crystal; space group; case; functional; remark; computed band gap [eV]; experiment
Sb4Te3Se3; R3m; -; HSE; -; 0.21; Sb2Se1.5Te1.5 (alloy): optical gap = 0.09 eV (optical properties)
ZrAgRbS₃; Cmcm; -; HSE; -; 1.66; -
Nb₃InO₉; P2₁; -; HSE; -; 4.29; -
Hf7SiO16; P1; -; HSE; -; 6.10; -
YC₂O₆; C2/c; -; HSE; -; 0.00; -
As₂OS₂; P4/nmm; -; HSE; -; 0.16; -
SnBa₄S₅; I4; -; DD-r2SCANH with spin-orbit coupling; -; 3.04; -
Ga₂CuAsTe₂; I4̄m2; -; HSE06+D3; -; 1.11; -
sulvanite-type VCu₃Te₄; -; -; an optimally tuned hybrid with spin-orbit coupling; -; 1.08; -
Ga₂Te₅; I4/m; -; DD-r2SCANH with spin-orbit coupling; -; 1.44; Ga2Te5 (I4/m): smallest direct gap = 1.36 eV (film, optical absorption corrected for scattering)
VBa₂N₃; Cmce; -; HSE; -; 2.40; -
PbTi₇C₁₆O₄₈; P1̄; -; r2SCANh; -; 3.11; -
Lu₁₆O₁₆TeSe₇; C2/m; -; r2SCANh; -; 2.78; -
Cu₂DyGe₂; I4/mmm; -; GGA-PBEsol; 4f levels left out; 0.00; -
Sr₃N₂; Ia3̄; -; HSE; -; 1.21; -
Zn₃As₂O₈; P2₁/c; -; HSE; -; 4.42; -
In₃₂Sc₁₅SbO₇₂; P3; -; HSE; -; 1.84; -
Cu₂GeTe₂S; Imm2; -; HSE; -; 0.00; -
Tl₃Sr₅; I4/mcm; -; HSE; -; 0.00; -
GaCdSbTe; Pmn2₁; -; DD-RSH-CAM with spin-orbit coupling; -; 1.04; -
V₂Pb₂O₇; P2₁/c; -; r2SCAN+U; -; 3.18; -
Ta₄₄LuB₉₀; C2/m; spin-restricted; r²SCAN; -; 0.00; -
Ti₃Ba₄O₁₀; Fmm2; start: r²SCAN; GW (G0W0 from r2SCAN); -; 4.16; -
CsCuPtSe5; P21/m; -; r2SCAN+rVV10; -; 1.26; -